fluorite-type nickel disilicide, biaxial ε_∥ = +0.75%, (001) plane / DFT-r2SCAN / density of states within about 0.2 eV of the Fermi level 0.272 states/eV per atom / mean Fermi velocity 6.741 10⁵ m/s / energy relative to the unstrained cell 0.727 meV/atom / mean in-plane stress, positive in tension 1.052 GPa
Au3Ag4In5 (P3m1) / optB88-vdW / density of states within about 0.4 eV of the Fermi level 0.334 states/eV per atom
ordered Hf0.5Ti0.5N (P-3m1) / PET-OMat-S (machine-learned potential) / lowest optical phonon at the zone centre (negative if imaginary) 140.6 cm⁻¹
PZT 50/50 (Pb2ZrTiO6) (I4mm) / DFT-PBE / volume 14 Å³/atom
AlCu (R-3m) / DFT-PBE / density of states within about 0.2 eV of the Fermi level 0.314 states/eV per atom / mean Fermi velocity 9.640 10⁵ m/s / energy relative to the P-1 structure 100.6 meV/atom
Na2Be3S4 (P-6m2), biaxially strained by +2.4% in the (0001) plane, cell otherwise fixed / HSE06@PBE / calculated smallest direct gap 3.566 eV
ordered Sn0.5Ge0.25Si0.25 (P-4m2), biaxial ε_∥ = -1.5%, (001) plane / DFT-PBEsol / lattice constant a 4.220 Å / lattice constant c 6.124 Å / density 5.147 g/cm³ / mean distance to the nearest neighbour 2.599 Å / shortest distance from Si to its first shell of neighbours 2.591 Å / longest distance from Si to its first shell of neighbours 2.591 Å
NaCl-type mercury telluride / PET-OMAD-S (machine-learned potential) (remark: without LO-TO splitting) / highest zone-center phonon frequency 89 cm-1; vs experimental value: HgTe (zinc blende, F-43m): highest zone-centre phonon = 116 cm⁻¹ (film, 1.5 K, resonant Raman scattering)
ZrWN2 (P-6m2) / LAK / calculated band gap 0.0 eV
ordered Mg0.75Zn0.25O (Pmm2), biaxial ε_∥ = +0.75%, (010) plane / DFT-PBEsol / static dielectric constant 9
ZnCdTa2O7 (Imma) / DFT-r2SCAN / hole mass (harmonic mean over directions) 1.545 m_e
Mg6GeZnSe8 (C2/m) / DFT-PBE / hole mass (harmonic mean over directions) 0.667 m_e
boron nitride (BN) (P-6m2) / GFN1-xTB (tight binding) / lowest optical phonon at the zone centre (negative if imaginary) 10.67 cm⁻¹
PtCoNi2 (R3m) / DFT-PBE / formation energy 0.0 eV/atom
MgGeHf2O6 (R3) / TPSS / hole mass (harmonic mean over directions) 4.591 m_e
NiTeSe (P3m1), +1% [0001] uniaxial strain / DFT-r2SCAN / density of states within about 0.2 eV of the Fermi level 0.435 states/eV per atom / mean Fermi velocity 5.537 10⁵ m/s
VNbCN (R3m) / DFT-PBE / calculated band gap 0.0 eV
RuNiSi4 (R-3m), at a pressure of 12 GPa / DFT-PBE / density of states within about 0.2 eV of the Fermi level 0.336 states/eV per atom
CdFeNb2O7 (Ima2) / PBE+U / lattice constant a 7.373 Å / lattice constant b 10.45 Å / lattice constant c 7.581 Å
LiBe2SiGe (P4/nmm), biaxially strained by -1.5% in the (001) plane, cell otherwise fixed / DFT-PBEsol (remark: doubtful) / density of states within about 0.2 eV of the Fermi level 0.198 states/eV per atom
zinc germanium nitride (ZnGeN2) (R3m), biaxial ε_∥ = -1.6%, (0001) plane / DFT (LDA) / volume 11 Å³/atom; vs experimental value: unstrained ZnGeN2 (Pna21): volume = 11.40 Å³/atom (diffraction)
rock salt cesium chloride, -1% [110] uniaxial strain / PET-OMAD-S (machine-learned potential) / volume 41 Å³/atom; vs experimental value: unstrained CsCl (Fm-3m): volume = 43.24 Å³/atom (diffraction)
La3BiO4Cl4 (I4mm) / DFT-PBE / volume 20 Å³/atom
InPb2VO6 (Amm2) / DFT (LDA) / density 8.239 g/cm³ / mean distance to the nearest neighbour 1.949 Å / lattice constant a 7.521 Å / lattice constant b 5.912 Å / lattice constant c 6.130 Å / mean distance from the In site to its 6 nearest neighbours 2.149 Å